GGA-PBEsol predicts that tetragonal InTe [#140] (remark: doubtful) has a stiffness matrix element C44 of 18.09 GPa, a Hill-averaged Poisson ratio of 0.244, a longitudinal wave speed cL in a polycrystal of 2.771 km/s, a polycrystalline shear wave velocity of 1.612 km/s and a Debye temperature from elastic wave velocities of 170.3 K. Measurements on InTe (I4/mcm) find a Debye temperature of 169 K (single crystal, calorimetric, T^3 term of the specific heat).
PET-OMat-S (machine-learned potential) predicts that Sn2GeSi [R3m] has a stiffness matrix element C44 of 23.67 GPa.
MACE-MPA-0 (machine-learned potential) gives tetragonal ordered Ge0.5Si0.5S2 [#82] a stiffness matrix element C44 of 22.14 GPa, a highest zone-center phonon frequency of the computed cell of 450.1 cm⁻¹, a Hill-averaged Poisson ratio of 0.224, a longitudinal wave speed cL in a polycrystal of 4.093 km/s, a polycrystalline shear wave velocity of 2.441 km/s and a Debye temperature from elastic wave velocities of 277.7 K.
GGA-PBE gives rhombohedral ordered In0.5AlGa0.5O3 [#146] a stiffness matrix element C44 of 88.20 GPa, a highest zone-center phonon frequency of the computed cell of 670.5 cm⁻¹, an enthalpy of mixing ΔH_mix from the R3 end members InAl3O6 and InGa3O6 of 0.633 meV/atom, a Hill-averaged Poisson ratio of 0.276, a longitudinal wave speed cL in a polycrystal of 7.660 km/s and a polycrystalline shear wave velocity of 4.262 km/s.
MACE-MPA-0 (machine-learned potential) predicts that rhombohedral CdPb3Te4 [#166] has a stiffness matrix element C44 of 18.90 GPa.
PET-OMat-S (machine-learned potential) gives GaAlAsSb [R3m] a stiffness matrix element C44 of 27.99 GPa.
MACE-MPA-0 (machine-learned potential) predicts that trigonal CoCuNi [#156] has a stiffness matrix element C44 of 67.72 GPa, a Hill-averaged Poisson ratio of 0.299, a longitudinal wave speed cL in a polycrystal of 5.596 km/s, a polycrystalline shear wave velocity of 2.998 km/s and a Debye temperature from elastic wave velocities of 444.8 K.
MACE-MPA-0 (machine-learned potential) predicts that rhombohedral AlInO3 [#155] has a stiffness matrix element C44 of 79.93 GPa and a Hill-averaged Poisson ratio of 0.299.
MACE-MPA-0 (machine-learned potential) predicts that rhombohedral AlHgInO4 [#160] has a stiffness matrix element C44 of 18.89 GPa.
PET-MAD-S 1.6 (machine-learned potential) gives TaMoN2 [P-3m1] a stiffness matrix element C44 of 249.4 GPa.
SevenNet-0+D3(BJ) (machine-learned potential) gives rhombohedral MoSeTe [#160] a stiffness matrix element C44 of 10.34 GPa and a Hill-averaged Poisson ratio of 0.344.
MACE-MPA-0 (machine-learned potential) gives rhombohedral ordered GeTe0.75Se0.25 [#160] a stiffness matrix element C44 of 15.97 GPa, a highest zone-center phonon frequency of the computed cell of 166.8 cm⁻¹, an enthalpy of mixing ΔH_mix from the R3m end members GeTe and GeSe of 7.528 meV/atom, a Hill-averaged Poisson ratio of 0.294, a longitudinal wave speed cL in a polycrystal of 2.968 km/s and a polycrystalline shear wave velocity of 1.605 km/s.
PET-OMat-S (machine-learned potential) predicts that CoCu2 [I4/mmm] has a stiffness matrix element C44 of 88.08 GPa, a Hill-averaged Poisson ratio of 0.346, a longitudinal wave speed cL in a polycrystal of 5.107 km/s, a polycrystalline shear wave velocity of 2.476 km/s and a Debye temperature from elastic wave velocities of 366.9 K.
SevenNet-0 (machine-learned potential) predicts that trigonal NNbTa [#156] has a stiffness matrix element C44 of 68.02 GPa, a Hill-averaged Poisson ratio of 0.361, a longitudinal wave speed cL in a polycrystal of 5.587 km/s, a polycrystalline shear wave velocity of 2.606 km/s and a Debye temperature from elastic wave velocities of 364.7 K.
SevenNet-0 (machine-learned potential) predicts that tetragonal Ge2O8TaY [#82] has a stiffness matrix element C44 of 53.21 GPa, a Hill-averaged Poisson ratio of 0.340, a longitudinal wave speed cL in a polycrystal of 6.463 km/s, a polycrystalline shear wave velocity of 3.185 km/s and a Debye temperature from elastic wave velocities of 479.6 K.
PET-OMat-S (machine-learned potential) gives trigonal Al2CaPbSi [#156] a stiffness matrix element C44 of 1.61 GPa.